Simulation summary

PBEsol+D3 predicts that H (hydrogen) (Pa$\bar{3}$, #205) (at 2 GPa) (remark: without LO-TO splitting) has a highest zone-center phonon of 4064 cm⁻¹. Measurements on H2 (P63/mmc) at ambient pressure find a highest zone-centre phonon of 4150 cm⁻¹ (coherent Raman spectroscopy of the Q1(0) vibron).

AM05 predicts that Sc$_3$CuIn$_3$Si$_2$ (P$\bar{6}$2m, #189) has a formation energy of -0.46 eV per atom.